Rb$_2$OsCl$_4$Br$_2$ (I4/mmm), (100) slab, 10.7 Å thick layer; PBEsol; average DOS within approximately ±0.2 eV of the Fermi level 0.663 states/eV per atom; spin polarisation of the electronic states near the Fermi level -99.82 %; maximum local spin moment 1.342 μ_B
Co3Pt3Ni2 (Immm), (100) surface, 7.3 Å film; r²SCAN; average DOS within approximately ±0.2 eV of the Fermi level 0.975 states/eV per atom; spin polarisation of the electronic states near the Fermi level -65.57 %; maximum local spin moment 2.212 μ_B
LaCoGe$_2$ (Cmcm), (001) slab, 6.3 Å thick layer; LDA; average DOS within approximately ±0.2 eV of the Fermi level 0.798 states/eV per atom
RhCo$_3$Pt (R3m), (11$\bar{2}$0) slab, 6.5 Å thick layer; PBEsol; average DOS within approximately ±0.2 eV of the Fermi level 1.272 states/eV per atom; spin polarisation of the electronic states near the Fermi level -33.15 %; maximum local spin moment 1.962 μ_B
LaBi$_2$Sb$_2$ (Cmcm); HSE06; average DOS within approximately ±0.2 eV of the Fermi level 0.413 states/eV per atom
Sc$_5$SbSe$_4$ (Immm), (100) slab, 11.0 Å thick layer; HSE06; average DOS within approximately ±0.2 eV of the Fermi level 0.453 states/eV per atom
Ta$_5$W$_4$Al (P4/mmm), (110) slab, 4.6 Å thick layer; HSE12s; average DOS within approximately ±0.2 eV of the Fermi level 0.975 states/eV per atom
NbCoAs (Pnma), (010) slab, 7.4 Å thick layer; vdW-DF2; average DOS within approximately ±0.2 eV of the Fermi level 1.047 states/eV per atom
Ir$_4$Al (I4/m), (100) slab, 9.0 Å thick layer; r²SCAN; average DOS within approximately ±0.2 eV of the Fermi level 0.807 states/eV per atom
BaInP (P4/nmm); GAM; average DOS within approximately ±0.2 eV of the Fermi level 0.226 states/eV per atom
MnRh$_2$Al (Fm$\bar{3}$m); PBEsol; average DOS within approximately ±0.2 eV of the Fermi level 0.579 states/eV per atom; average Fermi velocity 2.020 10⁵ m/s; spin polarisation of the electronic states near the Fermi level 87.99 %; maximum local spin moment 3.379 μ_B
HfTiMoNi (F$\bar{4}$3m), (110) slab, 6.6 Å thick layer; HISS; average DOS within approximately ±0.2 eV of the Fermi level 0.623 states/eV per atom
ordered LaIn$_{0.5}$Ga$_{0.5}$ (Fm$\bar{3}$m), (110) slab, 13.5 Å thick layer; PBEsol; average DOS within approximately ±0.2 eV of the Fermi level 0.836 states/eV per atom
Sn2Se3 (R-3m), sheet, 2 layers; HSE06+D3(BJ); average DOS within approximately ±0.2 eV of the Fermi level 0.285 states/eV per atom
Pd$_2$B (Pnnm), (001) slab, 7.8 Å thick layer; r²SCAN; average DOS within approximately ±0.2 eV of the Fermi level 0.406 states/eV per atom
Co$_4$CuSe$_8$ (F$\bar{4}$3m), (001) slab, 14.6 Å thick layer; r²SCAN; average DOS within approximately ±0.2 eV of the Fermi level 0.499 states/eV per atom
HfPdCu (I4mm), (110) slab, 9.5 Å thick layer; r²SCAN; average DOS within approximately ±0.2 eV of the Fermi level 0.454 states/eV per atom
BaCuMnSe3 (Cmcm), (110) surface, 7.6 Å film; optB88-vdW; average DOS within approximately ±0.2 eV of the Fermi level 0.371 states/eV per atom; spin polarisation of the electronic states near the Fermi level 93.95 %; maximum local spin moment 3.946 μ_B
Sc$_4$TiAs$_5$, (100)-oriented film, ~8 Å thick ({310} of the parent cubic lattice), outermost Sc replaced by Lu; PBEsol; average DOS within approximately ±0.2 eV of the Fermi level 0.395 states/eV per atom
Ti2NiAs (P21/m), (010) surface, 5.4 Å film; LDA; average DOS within approximately ±0.2 eV of the Fermi level 1.330 states/eV per atom
Co$_4$Pd$_3$ (Immm), (100) slab, 5.2 Å thick layer; PBEsol; average DOS within approximately ±0.2 eV of the Fermi level 0.984 states/eV per atom; spin polarisation of the electronic states near the Fermi level -64.38 %; maximum local spin moment 2.033 μ_B
HfPdNiAl (P63mc), (11-20) surface, 10.4 Å film; PBEsol; average DOS within approximately ±0.2 eV of the Fermi level 0.666 states/eV per atom
Ti$_4$AuIn$_3$ (P4/mmm), (110) slab, 6.2 Å thick layer; HISS; average DOS within approximately ±0.2 eV of the Fermi level 0.616 states/eV per atom
L12 CrPt3 (Pm-3m); PBEsol; average DOS within approximately ±0.2 eV of the Fermi level 1.178 states/eV per atom; average Fermi velocity 3.251 10⁵ m/s; spin polarisation of the electronic states near the Fermi level 56.55 %; maximum local spin moment 2.693 μ_B; vs experiment: ordered moment = 2.88 μB (for Cr, polarized neutron diffraction)
RuIrCuAl (P4mm), (110) surface, 10.1 Å film; HSE06; average DOS within approximately ±0.2 eV of the Fermi level 0.427 states/eV per atom
La$_3$PtTe$_2$ (I4/mmm), (100) slab, 8.9 Å thick layer; r²SCAN; average DOS within approximately ±0.2 eV of the Fermi level 0.909 states/eV per atom
MnTa$_2$S$_6$ (C2/m), two-dimensional (2D) nanosheet, 2 monolayers; r2SCAN+D3(BJ); average DOS within approximately ±0.2 eV of the Fermi level 0.286 states/eV per atom; spin polarisation of the electronic states near the Fermi level -57.90 %; maximum local spin moment 1.987 μ_B
TaMo$_2$N$_3$ (P$\bar{3}$1m), (10$\bar{1}$0) slab, 4.3 Å thick layer; r²SCAN; average DOS within approximately ±0.2 eV of the Fermi level 0.491 states/eV per atom
Y$_2$Sb (P4/nmm), (100) slab, 6.6 Å thick layer; LDA; average DOS within approximately ±0.2 eV of the Fermi level 1.236 states/eV per atom
ZrPdIn$_2$ (Cmcm), (110) slab, 8.1 Å thick layer; r2SCAN+rVV10; average DOS within approximately ±0.2 eV of the Fermi level 0.497 states/eV per atom
MgBi$_2$ (C2/m), (001) slab, 8.6 Å thick layer; LDA (remark: doubtful); average DOS within approximately ±0.2 eV of the Fermi level 0.447 states/eV per atom
Ta$_{10}$Nb (C2/m), (001) slab, 21.3 Å thick layer; SG4; average DOS within approximately ±0.2 eV of the Fermi level 1.248 states/eV per atom